We ran PBE+D3(BJ) on MoReSe4 (No. 187) and found that its electronic density of states near the Fermi level (within about 0.2 eV) is 0.546 states/eV per atom.

When Zn3Al2Ge3N8 (No. 35) is calculated with PET-OMAD-S (machine-learned potential), the bulk elastic modulus is 169 GPa.

When CsSb2Se4 (No. 2) (+2% biaxial strain in the (001) plane) is calculated with GGA-PBEsol, the maximum first-shell Cs–neighbour separation r_max is 4.314 angstrom and the relative change in the (001) interplanar spacing is -1.739 %.

When ferroelectric LiTaO3 (+2.4% biaxial strain in the (0001) plane) is calculated with SevenNet-l3i5+D3(BJ) (machine-learned potential) (remark: without LO-TO splitting), the top zone-centre optical mode is 898 cm^-1.

When ordered ZnS0.5Se0.5 (No. 156) (+2% biaxial strain in the (0001) plane, other dimensions held) is calculated with SevenNet-0 (machine-learned potential), the E(ε) − E(0) is 7.694 meV/atom and the average in-plane stress (σxx + σyy)/2 (tensile > 0) is 2.693 GPa.

When MgZn2O3 (No. 5) (C2 order with 50% unlike pairs) is calculated with rigid-ion Morse (force field), the ΔE relative to the C2 ordered structure (56% unlike pairs) is -0.188 meV/atom.

When a two-dimensional structure of BGeTe is calculated with GGA-PBE (remark: doubtful: the k-mesh, or the interpolation on it, may be too coarse), the average in-plane Young's modulus of the sheet is 77.59 N/m.

We ran r²SCAN+SOC on NbWAl6 (No. 123) (at 16 GPa) and found that its mean atomic volume is 14 A^3/atom.

We ran MACE-MPA-0 (machine-learned potential) on rammelsbergite (NiAs2) (Pnnm) (+2.4% biaxial strain in the (001) plane, other dimensions held) and found that its E(ε) − E(0) is 15.17 meV/atom and its average in-plane stress (σxx + σyy)/2 (tensile > 0) is 5.652 GPa.

We ran GGA-PBE on Mo3Fe3AlGe (No. 6) (+2.4% biaxial strain in the (010) plane, other dimensions held) and found that its magnetic moment per atom is 0.8 μB per atom.

We ran GGA-PBEsol on ZrCu2Cd (No. 225) and found that its electronic density of states near the Fermi level (within about 0.2 eV) is 0.332 states/eV per atom and its Fermi velocity averaged over the Fermi surface is 5.679 10⁵ m/s.

We ran EAM (force field) on MoCoAl10 (No. 148) (remark: doubtful: it relaxed to a cell whose proportions differ from the given one's by over 8%) and found that its softest optical mode frequency at q = 0 (negative if unstable) is 64.36 cm^-1.

When Pb2Sn2S2TeSe (Pmm2) is calculated with GGA-PBE, the mean atomic volume is 30 A^3/atom.

We ran GGA-PBEsol on ordered BaZr0.5Ti0.5O3 (No. 38) and found that its mean atomic volume is 14 A^3/atom.

We ran GGA-PBEsol on ordered AlP0.5As0.5 (No. 156) (-2% uniaxial strain along [0001]) and found that its mean transverse strain ε_trans is 0.443 %.

We ran HSEsol on double perovskite Sr2MgMoO6 (No. 87) (-2.4% uniaxial strain along [100]) and found that its calculated band gap Eg is 3.6 eV. Experimentally, unstrained Sr2MgMoO6 (I4/m) has a band gap of 2.7 eV (powder, diffuse reflectance).

When ordered Sr0.5Ca0.5CuO2 (No. 139) (+0.5% biaxial strain in the (001) plane) is calculated with GGA-PBE (remark: doubtful), the average in-plane stress (σxx + σyy)/2 (tensile > 0) is 1.823 GPa.

We ran LDA on CdI2-type TiTe2 (-2.4% biaxial strain in the (0001) plane) and found that its calculated band gap Eg is 0.0 eV. As measured, unstrained TiTe2 (P-3m1) has a band gap of 0 eV (metallic, no gap).

We ran SevenNet-l3i5 (machine-learned potential) on TiSnS4 (No. 7) and found that its softest optical mode frequency at q = 0 (negative if unstable) is 63.46 cm^-1.

We ran GGA-PBE on ScSn2NbO6 (No. 38) and found that its D_calc is 5.427 g/cm3, its mean nearest-neighbour distance is 2.000 angstrom, its cell parameter a is 8.004 angstrom, its b is 5.929 angstrom, its cell parameter along the c axis is 6.077 angstrom and its avg. NN distance at the Sn site (3 neighbors) is 2.282 angstrom.

We ran r²SCAN on MgMn4O5 (P3m1) and found that its max. atomic spin moment ms is 4.480 Bohr magnetons.

We ran GGA-PBEsol on PbSrTi2O6 (No. 225) (+2% uniaxial strain along [001], other dimensions held) and found that its E(ε) − E(0) is 4.280 meV/atom and its longitudinal stress in uniaxial tension (+) or compression (−) is 5.991 GPa.

We ran GGA-PBE on FeCoPtNi (No. 47) (remark: doubtful: it includes the strain energy of another functional's geometry) and found that its formation energy is -0.1 eV/atom.

When InCu3O2 (No. 51) (at 8 GPa) is calculated with GGA-PBE, the mean atomic volume is 14 A^3/atom.

When MoO3 (No. 63) is calculated with LDA (remark: doubtful: it includes the strain energy of another functional's geometry), the formation energy is -2.2 eV/atom. Measurements on MoO3 (Pnma) find a formation enthalpy of -737 kJ/mol.

We ran GFN1-xTB (tight binding) on ordered Ta0.25Nb0.75S2 (No. 187) (remark: doubtful: it relaxed to a cell whose proportions differ from the given one's by over 8%) and found that its mean atomic volume is 16 A^3/atom.

When CoIrNi2Si8 (R-3m) (+2% uniaxial strain along [0001], other dimensions held) is calculated with GGA-PBEsol, the electronic density of states near the Fermi level (within about 0.4 eV) is 0.218 states/eV per atom, the E(ε) − E(0) is 4.952 meV/atom and the longitudinal stress in uniaxial tension (+) or compression (−) is 5.609 GPa.

We ran GLLB-SC on rhombohedral perovskite BiAlO3 (-2.4% uniaxial strain along [0001]) (remark: doubtful: the k-points may have missed a band edge, or a crossing of bands) and found that its harmonic average of the effective mass of holes over crystal directions is 1.420 m_e.

We ran PET-OMat-S (machine-learned potential) on Bi3N5 (No. 44) and found that its mean atomic volume is 16 A^3/atom.

When Al2AsSb (R3m) is calculated with HSE06@PBE, the calculated band gap Eg is 1.1 eV.

We ran GGA-PBEsol on BaCa2PAs (No. 99) and found that its softest optical mode frequency at q = 0 (negative if unstable) is 37.20 cm^-1.

When TaWMoRu (No. 216) (+3% biaxial strain in the (001) plane, other dimensions held) is calculated with GGA-PBE, the calculated band gap Eg is 0.0 eV.